Simulation summary

[r2SCAN+D3(BJ)-ATM] Fr2Ga2Bi2O (C2/m): calculated band gap Eg = 0.30 eV
[rVV10] WMo3S6Te2 (P3m1), -1.2% (0001) biaxial strain: calculated band gap Eg = 0.30 eV
[evGW0@r2SCAN] SrCaPb2TeS3 (Pm): calculated band gap Eg = 2.47 eV
[WC] D022 TaNi3 (I4/mmm): calculated band gap Eg = 0.00 eV
[DFT-LDA] VFe4AlSi2 (R-3m), -0.75% (10-10) biaxial strain: calculated band gap Eg = 0.24 eV
[HSE] AgInTe2 (silver indium telluride) (P-4m2): calculated band gap Eg = 0.67 eV [observed: AgInTe2 (I-42d): band gap = 0.96 eV]
[GGA-PBEsol] MoCo5 (Cmmm), using the MoPd5 cell parameters (remark: doubtful): calculated band gap Eg = 0.00 eV
[TM] La8AgAuAl2 (I4/mmm): calculated band gap Eg = 0.00 eV
[HSEsol+SOC] Cs2AuCdI (P4/nmm), at 8 GPa: calculated band gap Eg = 0.00 eV
[HSE] LiO (lithium peroxide) (P-6m2), 12 GPa: calculated band gap Eg = 3.76 eV [observed: LiO (P63/mmc) at ambient pressure: optical gap = 3.0 eV (powder, 295 K, UV/Vis diffuse reflectance)]
[LAK] CsAsN2 (Fd-3m): calculated band gap Eg = 0.34 eV
[DFT-LDA] 2H-ScCuO2 (P63/mmc), 7.5 GPa: calculated band gap Eg = 2.38 eV [observed: ScCuO2 (phase not stated) at ambient pressure: optical gap = 3.3 eV]
[HSE] Sc4In2AlN7 (R3m): calculated band gap Eg = 2.08 eV
[DD-r2SCANH] Nb2O5 (niobium pentoxide) (Fdd2): calculated band gap Eg = 7.77 eV [observed: Nb2O5 (phase not stated): band gap = 3.4 eV (n-type)]
[evGW0@r2SCAN] YN (P63/mmc), +3% shear strain between [1-100] and [11-20]: calculated band gap Eg = 1.71 eV [observed: unstrained YN (Fm-3m): band gap = 1.5 eV]
[GGA-PBEsol] CuAl3P2Se2 (P-4m2), using the CuGa3P2Se2 cell parameters: calculated band gap Eg = 0.87 eV
[GW (G0W0@HSE06)] Ba2InO3F (P4/nmm): calculated band gap Eg = 4.17 eV [observed: band gap = 4.28 eV (powder, diffuse reflectance)]
[HSE] Sc2N (P-3m1): calculated band gap Eg = 0.00 eV
[GGA-PBEsol] RbNaLiAs (R3m): calculated band gap Eg = 0.00 eV
[r²SCAN] Lu2Pt2Al (Immm): calculated band gap Eg = 0.00 eV
[HSE] BaInGa3 (I-4m2), +3% biaxial strain in the (001) plane, other dimensions held: calculated band gap Eg = 0.00 eV
[GFN1-xTB (tight binding)] CGe3Si6 (Imm2) (remark: doubtful: the gap is so narrow that the bands may be crossed or inverted): calculated band gap Eg = 0.13 eV
[evGW0@r2SCAN] Ga3Al2BP6 (P3m1), on the lattice of Ga3Al2BAs6: calculated band gap Eg = 1.38 eV
[HSE] IrGaAl2 (Cmcm), using the CoGaAl2 cell parameters: calculated band gap Eg = 0.00 eV